DFT results

orthorhombic ordered Ba₀.₅Sr₀.₅RuO₃ (space group Amm2), (100) in-plane biaxial strain of +1.5% | revPBE | calculated band-gap energy: 0.0 eV
trigonal SrZnO₂ (space group P3m1), at a pressure of 0.5 GPa | DFT-LDA | electron band mass: 0.23 m0
PtS₂, two-dimensional crystal, in the PtSe₂ lattice | HSEsol | ionisation energy: 6.9 eV
Sn3N4 (space group I-43d) | DFT-LDA | electron band mass: 0.11 m0
calcite CaCO₃ | MACE-MPA-0 (machine-learned potential) | volume: 13 Å3/atom; vs lab value: volume 12.26 Å³/atom (diffraction)
rhombohedral AuNiS₂ (space group R3̄m) | DFT-LDA | calculated band-gap energy: 0.0 eV
orthorhombic GaAl₂N₃ (space group Cmc2₁) | HSE06@PBE | calculated band-gap energy: 4.7 eV; vs lab value: GaAl2N3 (alloy, P63mc): band gap 4.87 eV (film, optical transmittance and reflectance)
InGaSeTe (space group Fmmm) | GGA-PBE | E_f: -0.4 eV per atom